r2SCAN gives a random alloy of In0.883Ga0.117N (P63mc) a volume per atom of 15.0 Å³ per atom.
r2SCAN gives the random-alloy phase of PbZr0.25Hf0.75O3 (Pbam, #55) a volume per atom of 14.2 Å³ per atom.
r2SCAN gives a random alloy of Al2.5Bi1.5C3 (R-3m) (remark: The cell didn't keep the structure that is given, since its atoms moved up to 2.0 Å from their sites and it was strained by 6%, so its values are those of a distorted form) a volume per atom of 15.9 Å³ per atom.
r2SCAN+U predicts that the random-alloy phase of VAlO3 (C2/c, #15) has a volume per atom of 9.3 Å³ per atom.
r2SCAN gives Ti5TaC5 (C2/m, #12) a volume per atom of 11.2 Å³ per atom.
r2SCAN+U gives titanite-type MnSi2O5 a volume per atom of 9.7 Å³ per atom.
r2SCAN+rVV10 gives In3TeSe3 (R-3) a volume per atom of 29.6 Å³ per atom.
r2SCAN predicts that V4C3 (Cmmm, #65) has a volume per atom of 9.9 Å³ per atom.
r2SCAN+rVV10 gives RuSe2 (P21/m, #11) a volume per atom of 20.1 Å³ per atom. In experiments on RuSe2 (Pa-3), the volume is 17.42 Å³/atom (diffraction).
r2SCAN+rVV10 predicts that hexagonal GaTe has a volume per atom of 30.4 Å³ per atom. Experiment gives GaTe (C2/m) a volume of 29.94 Å³/atom (diffraction).
r2SCAN+U+rVV10 gives MgV8O20 (Pm, #6) a volume per atom of 12.2 Å³ per atom.
r2SCAN+rVV10 predicts that PbTe3 (P4/mmm) has a volume per atom of 33.1 Å³ per atom.